First-principles data

[PBE+D3(BJ)] ordered P₂Se₀.₅S₂.₅ (Cm, monoclinic): shear modulus (Hill average) = 22.66 GPa, Young's modulus (Hill average) = 53.82 GPa, highest zone-centre vibration of the computed cell = 441.6 cm⁻¹
[PET-OMat-S (machine-learned potential)] Cu₆PtNi (P6̄m2, hexagonal): shear modulus (Hill average) = 50.69 GPa, Young's modulus (Hill average) = 137.5 GPa, elastic constant C11 = 237.0 GPa, elastic constant C12 = 140.0 GPa, elastic constant C13 = 103.6 GPa, elastic constant C33 = 271.7 GPa
[PBEsol] AlIn₃AsSb₃ (R3m, rhombohedral): shear modulus (Hill average) = 22.22 GPa, Young's modulus (Hill average) = 57.53 GPa, highest zone-centre vibration of the computed cell = 303.5 cm⁻¹, energy of mixing from Al4AsSb3 and In4AsSb3 in the P-43m structure = 5.790 meV/atom
[MACE-MPA-0 (machine-learned potential)] RhNi₄ (Immm, orthorhombic): shear modulus (Hill average) = 96.02 GPa, Young's modulus (Hill average) = 251.0 GPa, highest zone-centre vibration of the computed cell = 234.4 cm⁻¹, Poisson's ratio (Hill average) = 0.307, longitudinal speed of sound in a polycrystal = 6.003 km/s, transverse speed of sound in a polycrystal = 3.167 km/s
[PET-MAD-S 1.6 (machine-learned potential)] Hf₃ZrAu₆In₆ (I4̄2m, tetragonal): shear modulus (Hill average) = 32.80 GPa, Young's modulus (Hill average) = 89.21 GPa, highest zone-centre vibration of the computed cell = 187.8 cm⁻¹, energy of mixing from Zr2Au3In3 and Hf2Au3In3 in the P-4m2 structure = 3.204 meV/atom
[MEAM (force field)] Cu₃Ni (Pm3̄m, cubic): shear modulus (Hill average) = 61.01 GPa, Young's modulus (Hill average) = 161.7 GPa, energy of mixing from Ni and Cu in the Fm-3m structure = 30.37 meV/atom, Poisson's ratio (Hill average) = 0.325, longitudinal speed of sound in a polycrystal = 5.128 km/s, transverse speed of sound in a polycrystal = 2.612 km/s
[PET-OMat-S (machine-learned potential)] ordered InAs₀.₄Sb₀.₆ (R3m, rhombohedral): shear modulus (Hill average) = 18.75 GPa, Young's modulus (Hill average) = 48.63 GPa, elastic constant C11 = 69.03 GPa, elastic constant C12 = 28.25 GPa, elastic constant C13 = 21.36 GPa, elastic constant C33 = 78.63 GPa
[PET-OMat-S (machine-learned potential)] Ti₂CoAl₃ (Pmm2, orthorhombic): shear modulus (Hill average) = 60.07 GPa, Young's modulus (Hill average) = 154.5 GPa, Poisson's ratio (Hill average) = 0.286
[SevenNet-0 (machine-learned potential)] Cd₃ZnTe₂Se₂ (Cmm2, orthorhombic): shear modulus (Hill average) = 12.33 GPa, Young's modulus (Hill average) = 33.60 GPa, highest zone-centre vibration of the computed cell = 167.3 cm⁻¹, energy of mixing from Cd3ZnSe4 and Cd3ZnTe4 in the P-43m structure = 9.742 meV/atom, Poisson's ratio (Hill average) = 0.362, longitudinal speed of sound in a polycrystal = 3.245 km/s
[PBEsol] In₂AlNP₂ (P3m1, trigonal): shear modulus (Hill average) = 36.75 GPa, Young's modulus (Hill average) = 96.54 GPa, elastic constant C11 = 139.7 GPa, elastic constant C12 = 59.49 GPa, elastic constant C13 = 53.18 GPa, elastic constant C33 = 166.5 GPa
[PET-MAD-S 1.6+D3(BJ) (machine-learned potential)] InAlS3 (R32): shear modulus (Hill average) = 40.72 GPa, Young's modulus (Hill average) = 106.9 GPa, elastic constant C11 = 158.0 GPa, elastic constant C12 = 76.53 GPa, elastic constant C13 = 60.32 GPa, elastic constant C33 = 149.4 GPa
[MEAM (force field)] Cr₃Fe₂ (C2/m, monoclinic): shear modulus (Hill average) = 90.22 GPa, Young's modulus (Hill average) = 233.3 GPa, Poisson's ratio (Hill average) = 0.293, longitudinal speed of sound in a polycrystal = 6.415 km/s, transverse speed of sound in a polycrystal = 3.471 km/s, elastic Debye temperature = 505.5 K
[PET-OMat-S (machine-learned potential)] ordered Sn₀.₂₅Si₀.₇₅ (Cm, monoclinic): shear modulus (Hill average) = 40.79 GPa, Young's modulus (Hill average) = 101.7 GPa, Poisson's ratio (Hill average) = 0.246, longitudinal speed of sound in a polycrystal = 5.864 km/s, transverse speed of sound in a polycrystal = 3.403 km/s, elastic Debye temperature = 390.2 K
[SevenNet-0+D3(BJ) (machine-learned potential)] InGaSSe (R3m, rhombohedral): shear modulus (Hill average) = 15.20 GPa, Young's modulus (Hill average) = 39.34 GPa, elastic constant C11 = 79.56 GPa, elastic constant C12 = 29.23 GPa, elastic constant C13 = 10.33 GPa, elastic constant C33 = 45.57 GPa
[PET-MAD-S 1.6 (machine-learned potential)] HfZrTi₂Si₈ (Cm, monoclinic): shear modulus (Hill average) = 96.19 GPa, Young's modulus (Hill average) = 230.8 GPa, Poisson's ratio (Hill average) = 0.200
[PET-MAD-S 1.6 (machine-learned potential)] SnPbSi6C4Ge4 (Pm): shear modulus (Hill average) = 55.26 GPa, Young's modulus (Hill average) = 140.4 GPa, highest zone-centre vibration of the computed cell = 800.4 cm⁻¹, Poisson's ratio (Hill average) = 0.270, longitudinal speed of sound in a polycrystal = 5.832 km/s, transverse speed of sound in a polycrystal = 3.274 km/s
[PBEsol] InGa₃PAs₂Sb (Pmm2, orthorhombic): shear modulus (Hill average) = 36.71 GPa, Young's modulus (Hill average) = 92.38 GPa, highest zone-centre vibration of the computed cell = 347.1 cm⁻¹, energy of mixing from In4PAs2Sb and Ga4PAs2Sb in the Pmm2 structure = 0.564 meV/atom, Poisson's ratio (Hill average) = 0.258, Vickers hardness (empirical estimate) = 5.544 GPa
[MACE-MPA-0 (machine-learned potential)] AlNi (P4/mmm): shear modulus (Hill average) = 70.02 GPa, Young's modulus (Hill average) = 184.8 GPa, Poisson's ratio (Hill average) = 0.320, longitudinal speed of sound in a polycrystal = 6.678 km/s, transverse speed of sound in a polycrystal = 3.437 km/s, elastic Debye temperature = 500.5 K [expt.: AlNi (B2, Pm-3m): shear modulus 71.5 GPa (298 K), Young's modulus 206 GPa; AlNi (Pm-3m): Poisson's ratio 0.307]
[r2SCAN] ordered Ga₀.₅Al₀.₅P (P4̄m2, tetragonal): shear modulus (Hill average) = 54.36 GPa, Young's modulus (Hill average) = 135.5 GPa, elastic constant C11 = 171.6 GPa, elastic constant C12 = 31.90 GPa, elastic constant C13 = 63.90 GPa, elastic constant C33 = 139.5 GPa
[PBEsol] Al₂InB₃N₆ (P31m, trigonal): shear modulus (Hill average) = 96.34 GPa, Young's modulus (Hill average) = 253.2 GPa, highest zone-centre vibration of the computed cell = 1047 cm⁻¹, Poisson's ratio (Hill average) = 0.314, longitudinal speed of sound in a polycrystal = 8.949 km/s, transverse speed of sound in a polycrystal = 4.657 km/s
[PET-OMAD-S (machine-learned potential)] Ca₄SiBr₄ (P4̄3m, cubic): shear modulus (Hill average) = 5.05 GPa, Young's modulus (Hill average) = 14.29 GPa, elastic constant C11 = 44.62 GPa, elastic constant C12 = 20.37 GPa, elastic constant C44 = 2.54 GPa
[PBEsol] willemite-II silicon nitride: shear modulus (Hill average) = 145.7 GPa, Young's modulus (Hill average) = 368.4 GPa, elastic constant C11 = 373.6 GPa, elastic constant C12 = 204.1 GPa, elastic constant C44 = 209.5 GPa, Poisson's ratio (Hill average) = 0.264 [expt.: Si3N4 (P63/m): Young's modulus 314 GPa (ceramic, hot-pressed, 97% Si3N4 with additives); Si3N4 (phase not stated): shear modulus 123 GPa, Poisson's ratio 0.24 (ceramic, sintered)]
[SevenNet-0 (machine-learned potential)] SiSbAsO7 (P63): shear modulus (Hill average) = 28.89 GPa, Young's modulus (Hill average) = 74.34 GPa, highest zone-centre vibration of the computed cell = 963.2 cm⁻¹, Poisson's ratio (Hill average) = 0.286, longitudinal speed of sound in a polycrystal = 4.990 km/s, transverse speed of sound in a polycrystal = 2.730 km/s
[PET-MAD-S 1.6+D3(BJ) (machine-learned potential)] In2Ga3AlP6 (C2): shear modulus (Hill average) = 42.18 GPa, Young's modulus (Hill average) = 106.8 GPa, highest zone-centre vibration of the computed cell = 421.9 cm⁻¹, Poisson's ratio (Hill average) = 0.266, Vickers hardness (empirical estimate) = 6.369 GPa, longitudinal speed of sound in a polycrystal = 5.640 km/s
[PET-OMat-S (machine-learned potential)] PbSiSn₂ (Cm, monoclinic): shear modulus (Hill average) = 20.25 GPa, Young's modulus (Hill average) = 51.57 GPa, highest zone-centre vibration of the computed cell = 303.8 cm⁻¹, energy of mixing from SiSn and PbSn in the Cm structure = 56.28 meV/atom
[PBEsol] ordered InAs₀.₈Sb₀.₂ (I4̄m2, tetragonal) (remark: doubtful): shear modulus (Hill average) = 23.84 GPa, Young's modulus (Hill average) = 62.13 GPa, elastic constant C11 = 88.43 GPa, elastic constant C12 = 27.98 GPa, elastic constant C13 = 41.53 GPa, elastic constant C33 = 73.92 GPa
[GFN1-xTB (tight binding)] cubic indium phosphide (F4̄3m, cubic): shear modulus (Hill average) = 25.25 GPa, Young's modulus (Hill average) = 67.42 GPa, elastic constant C11 = 90.65 GPa, elastic constant C12 = 56.72 GPa, elastic constant C44 = 32.97 GPa, Poisson's ratio (Hill average) = 0.335 [expt.: shear modulus 34.3 GPa (isotropic average of measured elastic constants), Young's modulus 95 GPa (polycrystal), C11 101.1 GPa (zincblende, 300 K), C12 56.1 GPa (298 K), C44 45.6 GPa (298 K), Poisson's ratio 0.292 (isotropic average of measured elastic constants)]
[MACE-MPA-0 (machine-learned potential)] GaAlAsSb (P3m1): shear modulus (Hill average) = 28.64 GPa, Young's modulus (Hill average) = 73.79 GPa, elastic constant C11 = 97.30 GPa, elastic constant C12 = 41.51 GPa, elastic constant C13 = 32.05 GPa, elastic constant C33 = 117.0 GPa
[r2SCAN] ZrSnGe2O8 (P-1): shear modulus (Hill average) = 131.4 GPa, Young's modulus (Hill average) = 335.2 GPa, Poisson's ratio (Hill average) = 0.276, longitudinal speed of sound in a polycrystal = 7.963 km/s, transverse speed of sound in a polycrystal = 4.432 km/s, elastic Debye temperature = 682.1 K
[SevenNet-l3i5 (machine-learned potential)] Gd4Lu3ScO12 (P-1): shear modulus (Hill average) = 69.24 GPa, Young's modulus (Hill average) = 180.0 GPa, highest zone-centre vibration of the computed cell = 630.5 cm⁻¹, energy of mixing from GdScO3 and GdLuO3 in the Pnma structure = 3.354 meV/atom, Poisson's ratio (Hill average) = 0.300, longitudinal speed of sound in a polycrystal = 5.348 km/s
[PET-OMat-S (machine-learned potential)] ZrTa₅C₆ (P3̄m1, trigonal): shear modulus (Hill average) = 182.9 GPa, Young's modulus (Hill average) = 453.9 GPa, elastic constant C11 = 525.1 GPa, elastic constant C12 = 161.5 GPa, elastic constant C13 = 191.5 GPa, elastic constant C33 = 487.5 GPa
[MACE-MPA-0 (machine-learned potential)] Li2NbBiO6 (R3): shear modulus (Hill average) = 29.24 GPa, Young's modulus (Hill average) = 77.63 GPa, highest zone-centre vibration of the computed cell = 675.0 cm⁻¹, Poisson's ratio (Hill average) = 0.328, longitudinal speed of sound in a polycrystal = 4.555 km/s, transverse speed of sound in a polycrystal = 2.307 km/s